Simulation summary

Compound; Symmetry; System; Functional; Remark; Result; lab value
ilmenite-type CaPbO3; R-3; -; LDA; without LO-TO splitting; maximum zone-center phonon frequency (no LO-TO splitting) 557 cm⁻¹; -
LaScO3; Imma; -; QSGW; -; calculated band gap Eg 6.75 eV; LaScO3 (Pnma): band gap 6.0 eV (onset of optical conductivity)
La3SbAs2; Immm; -; PBEsol; -; volume per atom 30.2 Å³/atom; -
Rb2CuAgZn2Se4; C2/m; -; HSE06; -; volume per atom 27.8 Å³/atom; -
Cs2KLa3Te5Se; P1; -; r2SCAN; -; "mean high-frequency relative permittivity 5.340; zero-frequency electronic refractive index (directional average) 2.311"; -
3R-WS2; R3m; -0.8% uniaxial strain along [1-100]; HSE06+D3; -; "calculated direct band gap 2.485 eV; elastic strain energy 0.750 meV per atom; uniaxial stress (tension positive) -2.072 GPa"; unstrained WS2 (3R, R3m): smallest direct gap 2.06 eV (77 K, A exciton transition energy, exciton binding not added)
BaTe; P63/mmc; at 1.5 GPa; HSE06; -; calculated direct band gap 2.502 eV; -
Cd2SnO4; Pbam; +2.25% uniaxial strain along [001]; PBEsol; -; "elastic strain energy 3.778 meV per atom; uniaxial stress (tension positive) 4.205 GPa"; -